Computed values

- ScTi₇ (space group P6̄m2): r2SCAN meta-GGA density ρ 4.376 g/cm^3, avg. NN distance rNN 2.894 Å, lattice parameter a 5.974 Å, length of lattice vector c 4.666 Å, average bond length from Ti to its 12 closest atoms 2.942 Å, average bond length from Sc to its 12 closest atoms 2.961 Å
- B1 CsI: r2SCAN meta-GGA density ρ 3.649 g/cm^3, avg. NN distance rNN 3.895 Å, lattice parameter a 7.791 Å, shortest Cs–X distance (X any atom) 3.895 Å; vs experiment: a = 7.66 Å (β, rock-salt); CsI (Pm-3m): density = 4.51 g/cm³ (298 K, unactivated)
- KRb₂Cu₃AsP (space group R3m): HSE06 hybrid DFT density ρ 3.928 g/cm^3, avg. NN distance rNN 2.747 Å, lattice parameter a 6.035 Å, length of lattice vector c 20.37 Å, average bond length from P to its 3 closest atoms 2.244 Å, average bond length from As to its 3 closest atoms 2.355 Å
- FeCu₂Zn₄ (space group I4/mmm): r2SCAN meta-GGA density ρ 7.590 g/cm^3, avg. NN distance rNN 2.478 Å, lattice parameter a 4.064 Å, length of lattice vector c 11.78 Å, average distance from the Zn site to its 11 nearest neighbors 2.677 Å
- VTaCB (space group P6̄m2): r2SCAN meta-GGA density ρ 8.442 g/cm^3, avg. NN distance rNN 2.122 Å, lattice parameter a 3.676 Å, length of lattice vector c 4.281 Å, average distance from the B site to its 5 nearest neighbors 2.130 Å
- ScGaSe₂O₆F₂ (space group Pm): r2SCAN meta-GGA density ρ 4.177 g/cm^3, avg. NN distance rNN 1.792 Å, lattice parameter a 3.991 Å, unit-cell parameter b 6.477 Å, length of lattice vector c 6.256 Å, angle β between the conventional lattice vectors a and c 91.80 degrees
- HfMoInN (space group P3̄m1): r2SCAN meta-GGA density ρ 10.60 g/cm^3, avg. NN distance rNN 2.372 Å, lattice parameter a 3.233 Å, length of lattice vector c 13.97 Å, average distance from the Mo site to its 3 nearest neighbors 2.107 Å
- Cs2Zn2SnTe4 (space group C2/m): r2SCAN meta-GGA density ρ 5.192 g/cm^3, avg. NN distance rNN 2.975 Å, lattice parameter a 17.07 Å, unit-cell parameter b 4.541 Å, length of lattice vector c 8.959 Å, angle β between the conventional lattice vectors a and c 109.2 degrees
- Mg₇Ga (space group Fm3̄m): r2SCAN meta-GGA density ρ 2.310 g/cm^3, avg. NN distance rNN 3.124 Å, lattice parameter a 8.836 Å, average distance from the Ga site to its 12 nearest neighbors 3.124 Å
- FeGaO₃ (space group P6₃/mmc): DFT (PBEsol) (remark: not the ground state) density ρ 5.515 g/cm^3, avg. NN distance rNN 1.950 Å, lattice parameter a 3.190 Å, length of lattice vector c 11.86 Å, average distance from the Fe site to its 6 nearest neighbors 2.084 Å; vs experiment: FeGaO3 (phase not stated): density = 5.53 g/cm³ (Ga(2-x)Fe(x)O3 with x about 1, orthorhombic)
- monoclinic InTaO₄: r2SCAN meta-GGA density ρ 8.234 g/cm^3, avg. NN distance rNN 1.962 Å, lattice parameter a 4.842 Å, unit-cell parameter b 5.799 Å, length of lattice vector c 5.168 Å, angle β between the conventional lattice vectors a and c 91.32 degrees; vs experiment: a = 4.826, b = 5.775, c = 5.155 Å (wolframite, powder XRD, on the paper's own axes)
- PbZn4Te3Se2 (space group C2/m): r2SCAN meta-GGA density ρ 7.078 g/cm^3, avg. NN distance rNN 2.710 Å, lattice parameter a 13.60 Å, unit-cell parameter b 4.112 Å, length of lattice vector c 9.950 Å, angle β between the conventional lattice vectors a and c 121.6 degrees